Simulation summary

DFT-PBEsol gives Cu2HfP2 in P-3m1 (at 2 GPa) (remark: without LO-TO splitting) an ω$_{max}$(Γ) of 364 cm-1.
DFT-PBEsol gives monoclinic YInSc$_{2}$N$_{4}$ in #12 (remark: without LO-TO splitting) an ω$_{max}$(Γ) of 595 cm-1.
DFT-PBEsol predicts that Ti2Ni2GeSi in R3m (remark: without LO-TO splitting) has an ω$_{max}$(Γ) of 347 cm-1.
DFT-r2SCAN predicts that monoclinic BiPbAg in #12 (remark: doubtful: the cells may differ in a second way, such as a distortion that only some of them made, so their differences needn't come from the stated change; without LO-TO splitting) has an ω$_{max}$(Γ) of 111 cm-1.
HSE06+D3 predicts that 1T-HfSe$_{2}$ in #164 (+1.5% [1$\bar{1}$00]/[0001] shear strain) (remark: without LO-TO splitting) has an ω$_{max}$(Γ) of 228 cm-1.
CHGNet 0.3.0 (machine-learned potential) gives tetragonal SnScMg$_{2}$ in #123 (+2.4% equibiaxial strain in (001)) (remark: without LO-TO splitting) an ω$_{max}$(Γ) of 146 cm-1.
PET-OMAD-S (machine-learned potential) gives trigonal Hf$_{2}$LiN$_{3}$ in #164 (remark: without LO-TO splitting) an ω$_{max}$(Γ) of 661 cm-1.
DFT-HSE06 predicts that CdZn3Se2Te2 in Cm (+3.6% biaxial strain in the (001) plane) (remark: without LO-TO splitting) has an ω$_{max}$(Γ) of 192 cm-1.
PET-OMat-S (machine-learned potential) gives orthorhombic PbCd$_{3}$Se$_{4}$ in #47 (remark: without LO-TO splitting) an ω$_{max}$(Γ) of 154 cm-1.
optPBE-vdW predicts that 3R-MoS$_{2}$ in #160 (at 1 GPa) (remark: without LO-TO splitting) has an ω$_{max}$(Γ) of 450 cm-1. Experimentally, MoS2 (P63/mmc) at ambient pressure has a highest zone-centre phonon of 470 cm⁻¹ (300 K, infrared reflectivity).
DFT-PBEsol predicts that monoclinic ZrInCuSe$_{3}$ in #11 (remark: without LO-TO splitting) has an ω$_{max}$(Γ) of 241 cm-1.
SevenNet-0 (machine-learned potential) gives MgCdZn3Se5 in R3m (remark: without LO-TO splitting) an ω$_{max}$(Γ) of 279 cm-1.
SevenNet-0 (machine-learned potential) predicts that hexagonal Ba$_{3}$B$_{2}$Sn$_{3}$O$_{12}$ in #189 (remark: without LO-TO splitting) has an ω$_{max}$(Γ) of 1297 cm-1.
DFT-r2SCAN gives trigonal Ga$_{3}$BN$_{3}$As in #156 (remark: without LO-TO splitting) an ω$_{max}$(Γ) of 887 cm-1.
SevenNet-0 (machine-learned potential) predicts that cubic VHf$_{3}$N in #221 (remark: without LO-TO splitting) has an ω$_{max}$(Γ) of 414 cm-1.
DFT-PBEsol gives monoclinic In2AlGaN3P in Cm (remark: without LO-TO splitting) an ω$_{max}$(Γ) of 590 cm-1.
PET-OMAD-S (machine-learned potential) gives CuSnBi in F-43m (at 4.5 GPa) (remark: without LO-TO splitting) an ω$_{max}$(Γ) of 129 cm-1.
PET-OMat-S (machine-learned potential) gives triclinic SnIn$_{5}$Sb$_{3}$Te in #1 (remark: without LO-TO splitting) an ω$_{max}$(Γ) of 173 cm-1.
DFT-PBEsol gives cubic TaFePbSrO$_{6}$ in #216 (remark: not the ground state; without LO-TO splitting) an ω$_{max}$(Γ) of 817 cm-1.
PET-OMAD-S (machine-learned potential) gives SrPdCuZn in R3m (remark: without LO-TO splitting) an ω$_{max}$(Γ) of 219 cm-1.
DFT-r2SCAN gives tetragonal Au$_{4}$Ti in #87 (uniaxially strained by -1.5% along [100]) (remark: without LO-TO splitting) an ω$_{max}$(Γ) of 201 cm-1.
DFT-r2SCAN gives orthorhombic Al$_{4}$InSbAs$_{4}$ in #44 (+1% equibiaxial strain in (001)) (remark: without LO-TO splitting) an ω$_{max}$(Γ) of 366 cm-1.
rVV10 predicts that trigonal BiOF in #156 (remark: without LO-TO splitting) has an ω$_{max}$(Γ) of 356 cm-1.
DFT-HSE06 predicts that trigonal WPbBaO$_{6}$ in #149 (remark: without LO-TO splitting) has an ω$_{max}$(Γ) of 788 cm-1.